First-principles data

compound; space group; system; observed; functional; remark; calculated smallest direct gap [eV]
BeCdNCl; P3m1; -; -; GW (G0W0 from PBE); -; 1.230
monoclinic Ge₃Si₅; Cm; -1.5% (100) biaxial strain; -; PBE; -; 0.656
cubic ZrC; F-43m; lattice fixed to that of TiC; -; HSE06; -; 1.018
monoclinic Ga₂Al₄PAs₅; Cm; -; -; PBEsol; -; 1.040
orthorhombic KNbO₃; Amm2; -; -; optB88-vdW; -; 2.821
orthorhombic BaCaH₄; Pmn2₁; -; -; LDA; -; 2.917
rhombohedral Pb₃CdSSe₃; R3m; +1% (0001) biaxial strain; -; HSE06; -; 0.884
low cristobalite (SiO₂); -; -2% [110] uniaxial strain; unstrained SiO2 (P42/mnm): optical gap 8.75 eV (single crystal, 290 K, optical absorption threshold); PBEsol; -; 5.553
hexagonal RbCdCl₃; P6₃mc; lattice fixed to that of RbCdBr₃; -; rSCAN; doubtful: the cells may differ in a second way, such as a distortion that only some of them made, so their differences needn't come from the stated change; 4.123
ScHO2; P63/mmc; -; -; rev-vdW-DF2; -; 4.090
monoclinic MgScSe₂I; P2/m; lattice fixed to that of MgAlSe₂I; -; PW91; -; 1.029
trigonal Mg₄SnSiO₈; P3m1; -; -; HSE06@PBE; -; 4.738
rhombohedral ScCdInO₄; R3m; pressurized to 10 GPa; -; HSE06; -; 2.933
InGaPAs; R3m; -1.2% biaxial strain in the (0001) plane; -; r2SCAN+D3(BJ); -; 0.511
orthorhombic WMoO₆; Amm2; -1.5% [010] uniaxial strain; -; PBE0@PBE; -; 3.689
HfZr2O6; P-3m1; -; -; LDA; -; 3.617